Computed values

PBE run on Li₂TaNbO₆ (space group Amm2), +4.5% biaxial strain in (100), no Poisson relaxation (remark: doubtful) finished: hole mass (harmonic mean over directions) = 4.088 m_e
LDA run on ZrCo2 (space group Fd-3m) finished: density of states within about 0.2 eV of the Fermi level = 1.159 states/eV per atom
PET-OMat-S (machine-learned potential) run on Ba₂Pd₄PAs₃ (space group P4mm), -1% biaxial strain parallel to (110) finished: energy relative to the unstrained cell = 1.049 meV/atom, mean in-plane stress, positive in tension = -0.807 GPa
PET-OMat-S (machine-learned potential) run on GaAl₃N₄ (space group P4̄3m), -1.6% biaxial strain parallel to (001) finished: energy relative to the unstrained cell = 5.094 meV/atom, mean in-plane stress, positive in tension = -4.787 GPa
LDA run on RbKS₃ (space group Cmc2₁), uniaxial strain ε = -3% along [001] finished: energy relative to the unstrained cell = 2.053 meV/atom, uniaxial stress, positive in tension = -0.898 GPa
PBE run on matlockite-type BaFCl, uniaxial strain ε = -0.5% along [110] finished: mean transverse strain = 0.158 %
vdW-DF2 run on TiMoS₄ (space group P6̄m2) finished: volume = 20.6 Å³/atom
r2SCAN run on Ag₂CoSiO₄ (space group Pc) finished: net moment = 0.38 μB/atom
AM05 run on Y₂OTe₂ (space group P6̄m2), uniaxial strain ε = +2% along [0001] finished: energy relative to the unstrained cell = 5.221 meV/atom, uniaxial stress, positive in tension = 3.107 GPa
vdW-DF run on theta-TaN, uniaxial strain ε = +0.8% along [11̄00] finished: volume = 11.3 Å³/atom; vs experiment: unstrained TaN (P-6m2): volume 10.78 Å³/atom (diffraction)
r2SCAN run on BiSbCl₆, two-dimensional crystal (remark: doubtful: it includes the strain energy of another functional's geometry) finished: energy of formation = -1.03 eV/atom
MACE-MPA-0 (machine-learned potential) run on NbSe₂, two-dimensional crystal, +1.2% in-plane biaxial strain finished: energy relative to the unstrained cell = 2.864 meV/atom, mean in-plane stress, positive in tension = 1.079 N/m